Calculated properties

Calculations on HfZr2N3 (I4/mmm) with PBEsol yield an E_f of -1.92 eV/atom.
As measured, unstrained PtS (P42/mmc) has a band gap of 0.64 eV (thermal gap). With HSE06, we obtain for cooperite (platinum(II) sulfide) (uniaxially strained by -1.5% along [001]) a computed band gap Eg of 1.74 eV.
Calculations on TiP-type zirconium monoarsenide (under biaxial strain of -1% in the (0001) plane) with r2SCAN yield a DOS within ~0.2 eV of EF of 0.309 states/eV per atom, an energy difference ΔE with respect to the unstrained lattice of 2.403 meV/atom and an average in-plane stress (tensile positive) of -1.927 GPa.
Calculations on GaBP2 (P-4m2) with PBEsol yield a lowest q = 0 optical phonon frequency ν_opt (minus sign if imaginary) of 162.2 1/cm.
With PBE, we obtain for cubic yttrium hexaboride (Pm-3m) (under an applied pressure of 5 GPa) a DOS within ~0.2 eV of EF of 0.118 states/eV per atom.
As measured, GeTe (distorted rock salt, R3m) at ambient pressure has a band gap of 0.6 eV. With r2SCAN, we obtain for α-germanium telluride (under an applied pressure of 1.5 GPa) a computed band gap Eg of 0.46 eV.
Calculations on BaMg2Sb2 (P-3m1) (at 1.5 GPa) with LDA (VWN) yield a harmonic average of the effective mass of holes over crystal directions of 0.225 m0.
Calculations on hexagonal CaPt5 intermetallic (P6/mmm) with PBEsol yield a bulk elastic modulus of 193 GPa.
With HSE06@PBE, we obtain for rhombohedral rubidium yttrium sulfide (RbYS2) (R-3m) (under biaxial strain of -1% in the (0001) plane) a computed lowest direct bandgap of 3.972 eV.
Calculations on D022 VAl3 (I4/mmm) (+3% biaxial strain in the (001) plane) with RPBE (remark: doubtful) yield a DOS within ~0.2 eV of EF of 0.220 states/eV per atom.
Calculations on Hg2TeS (P-4m2) with PBEsol yield an average volume per atom of 29.9 Å³ per atom.
Calculations on orthorhombic OsB2 (Pmmn) (+1.2% biaxial strain in the (010) plane) with MACE-MPA-0 (machine-learned potential) yield an energy difference ΔE with respect to the unstrained lattice of 4.553 meV/atom and an average in-plane stress (tensile positive) of 6.612 GPa.
Calculations on tetragonal cadmium diarsenide (I4122) (under biaxial strain of -0.8% in the (001) plane) with PBEsol yield a (001) out-of-plane strain of 0.666 %.
Calculations on tetragonal tantalum zirconium titanium nitride (TaZr2TiN4) (P4/mmm) with PBE yield an average volume per atom of 11.2 Å³ per atom.
Calculations on tetragonal Cd2 S1 Se1 (P-4m2) (uniaxially strained by +1% along [001]) with rev-vdW-DF2 yield an effective mass of electrons of 0.07 m0.
Calculations on tetragonal Al1 B1 P2 (P-4m2) with PBE (remark: doubtful) yield an effective mass of electrons of 0.46 m0.